Calculations on Mo<sub>4</sub>NiGaS<sub>8</sub> (space group F-43m) with DFT (r2SCAN) (remark: without LO-TO splitting) yield a highest-frequency Γ mode without LO–TO splitting of 557 cm⁻¹. With DFT (PBEsol), we obtain for CrGeAl<sub>2</sub> (space group I4/mmm) (at 20 GPa) an electronic density of states near the Fermi level (within about 0.4 eV) of 0.579 states/eV per atom, a highest spin magnetic moment among all atomic sites of 1.500 Bohr magnetons, a magneto-crystalline anisotropy energy per atom (positive values indicate an easy axis) of 0.011 meV/atom, an E<sub>MCA</sub>/V (easy axis positive) of 0.136 MJ/m³ and a local orbital moment on the most magnetic species of -0.016 Bohr magnetons. Calculations on Y<sub>4</sub>HfRh<sub>5</sub> (space group P4/mmm) with LAK yield an electronic density of states near the Fermi level (within about 0.2 eV) of 0.461 states/eV per atom. Calculations on KBi2NbO6 (space group R3) with DFT (r2SCAN) yield a formation energy of -1.99 eV atom⁻¹. With DFT (PBEsol), we obtain for Ru<sub>4</sub>Co<sub>2</sub>PdNi (space group Amm2) an electronic density of states near the Fermi level (within about 0.2 eV) of 1.320 states/eV per atom, a DOS spin polarization near E<sub>F</sub> of -1.91 %, a G<sub>VRH</sub> of 119.3 GPa, an E<sub>Hill</sub> of 312.5 GPa, a highest spin magnetic moment among all atomic sites of 1.141 Bohr magnetons and a polycrystalline Poisson's ratio ν (Hill average) of 0.310. With DFT-LDA, we obtain for Cs<sub>2</sub>NaZnF<sub>6</sub> (space group Fm-3m) (+1% (111) biaxial strain) (remark: doubtful: the average over energy may be far from the value at the Fermi level itself, and can even change the other way) an electronic density of states near the Fermi level (within about 0.2 eV) of 0.965 states/eV per atom. Calculations on Gd<sub>3</sub>Pt<sub>2</sub>AuIn<sub>3</sub> (space group P-62m) with SevenNet-l3i5 (machine-learned potential) yield an atomic volume of 22.9 A^3/atom. Calculations on Co<sub>2</sub>PdPtNi<sub>5</sub> (space group P1) with DFT (r2SCAN) yield a magnetic moment of 0.94 μB per atom. Calculations on CrPt<sub>5</sub> (space group Pm) with hybrid DFT (HSE06) yield an atomic volume of 15.2 A^3/atom. Calculations on Be<sub>5</sub>Fe (space group F-43m) (uniaxially strained by +3% along [001], zero transverse strain) with TM yield a magnetic moment of 0.27 μB per atom. With hybrid DFT (HSE06), we obtain for NaScS<sub>2</sub> (space group R-3m) (+3% [11-20] uniaxial strain) a computed lowest direct bandgap of 3.468 eV. Calculations on AlSbSe (space group Cm) with SCAN0 yield a computed E<sub>g</sub> of 2.35 eV. Calculations on Ni<sub>3</sub>AuIn<sub>2</sub> (space group P6/mmm) with EV93 yield an electronic density of states near the Fermi level (within about 0.2 eV) of 0.772 states/eV per atom. Calculations on Cs<sub>2</sub>SCl<sub>4</sub>Br<sub>2</sub> (space group I4/mmm) with DFT-LDA yield a directionally averaged hole effective mass (harmonic mean) of 2.129 m₀, a G<sub>VRH</sub> of 13.37 GPa, an E<sub>Hill</sub> of 34.55 GPa, an elastic stiffness c11 of 45.72 GPa and an elastic stiffness c12 of 15.03 GPa. With DFT (r2SCAN), we obtain for CdWN2 (space group P63/mmc) (on the lattice of ZnWN2) an elastic stiffness c13 of 338.9 GPa, an elastic stiffness c33 of 746.6 GPa, an elastic stiffness c44 of 169.1 GPa, a polycrystalline Poisson's ratio ν (Hill average) of 0.332, an aggregate compressional wave velocity V<sub>P</sub> of 7.145 km s⁻¹ and a transverse acoustic velocity v<sub>T</sub> in polycrystalline form of 3.580 km s⁻¹. With DFT (PBEsol), we obtain for CsYCdCl6 (space group P312) (remark: doubtful) a directionally averaged hole effective mass (harmonic mean) of 5.564 m₀. With CHGNet 0.3.0 (machine-learned potential), we obtain for Mn<sub>13</sub>Co<sub>2</sub> (space group C2/m) (at 7.5 GPa) an atomic volume of 10.3 A^3/atom. Calculations on Mg<sub>4</sub>Ge<sub>4</sub>Te<sub>3</sub>SSe<sub>4</sub> (space group P1) with DFT (r2SCAN) yield a computed lowest direct bandgap of 1.488 eV. With DFT (PBEsol), we obtain for BaScAuTe<sub>3</sub> (space group Cmcm) a bulk elastic modulus of 44 GPa. Calculations on CuMoF<sub>6</sub> (space group P6<sub>3</sub>/mmc) with TM yield an electronic density of states near the Fermi level (within about 0.4 eV) of 0.426 states/eV per atom, a DOS spin polarization near E<sub>F</sub> of 86.31 % and a highest spin magnetic moment among all atomic sites of 0.821 Bohr magnetons. Calculations on Sr4CaZn (space group P4/mmm) (-1.2% biaxial strain in the (001) plane) with hybrid DFT (HSE06) yield an atomic volume of 45.0 A^3/atom. With DFT (r2SCAN), we obtain for orthorhombic perovskite bismuth indate (space group Pna2<sub>1</sub>) (+2.25% (100) biaxial strain) a lattice constant a of 5.853 angstrom, a unit cell dimension b of 5.764 angstrom, a c of 8.605 angstrom, a mass per unit volume of 8.507 g/cm³, a mean nearest-neighbor separation of 2.159 angstrom and a shortest O–X distance (X in the first shell) of 2.150 angstrom. Experiment gives BiInO3 (Pna21) a = 5.955, b = 5.602, c = 8.386 Å (diffraction, on the paper's own axes). With PET-OMAD-S (machine-learned potential), we obtain for NaBaP (space group F-43m) a formation energy of -0.75 eV atom⁻¹. Calculations on Fe<sub>2</sub>IrRh<sub>3</sub>Pt<sub>3</sub> (space group Cm) (+1.5% (010) biaxial strain) with DFT (PBEsol) (remark: not the ground state) yield a maximum first-shell bond length around rhodium of 2.775 angstrom and a relative change in the (010) interplanar spacing of -1.707 %. With HSE12s, we obtain for Ti<sub>2</sub>Co<sub>2</sub>SiGe (space group Pm) (Pm ordering, 42% unlike pairs) a computed E<sub>g</sub> of 0.00 eV. Calculations on SnH2F2 (space group C2/c) (at 4 GPa) with rev-vdW-DF2 yield a directionally averaged hole effective mass (harmonic mean) of 0.719 m₀. Calculations on Nb2Fe3Ni (space group R-3m) (spins 120° order) with WC yield a magnetic moment of 0.00 μB per atom. With optPBE-vdW, we obtain for Ta<sub>3</sub>Ru (space group P4/mmm) (+1.5% biaxial strain parallel to (001), zero out-of-plane strain) an electronic density of states near the Fermi level (within about 0.2 eV) of 0.474 states/eV per atom, an avg. Fermi velocity v<sub>F</sub> of 5.179 10⁵ m/s, an E<sub>strained</sub> − E<sub>unstrained</sub> of 12.00 meV/atom and a mean in-plane stress (negative in compression) of 7.318 GPa. Calculations on Co<sub>4</sub>RuSi<sub>5</sub> (space group P4/m) with SevenNet-l3i5 (machine-learned potential) (remark: doubtful: it relaxed to a cell whose proportions differ from the given one's by over 8%) yield a bulk elastic modulus of 172 GPa. With DFT (r2SCAN), we obtain for WCo<sub>3</sub>Si<sub>5</sub> (space group I-4m2) (-0.8% (001) biaxial strain) a lattice constant a of 3.775 angstrom, a c of 16.48 angstrom, a mass per unit volume of 7.086 g/cm³, a mean nearest-neighbor separation of 2.321 angstrom, a shortest W–X distance (X in the first shell) of 2.336 angstrom and a maximum first-shell bond length around tungsten of 2.336 angstrom. Calculations on Mn<sub>3</sub>C<sub>4</sub> (space group Immm) (lattice fixed to that of Mn<sub>3</sub>B<sub>4</sub>) with DFT (PBEsol) yield a mean nearest-neighbor separation of 1.825 angstrom and a mean distance between the C site and its first-shell neighbors of 1.873 angstrom. With rev-vdW-DF2, we obtain for Ti<sub>3</sub>PtS<sub>8</sub> (space group R-3m) (at 3 GPa) a computed E<sub>g</sub> of 0.00 eV.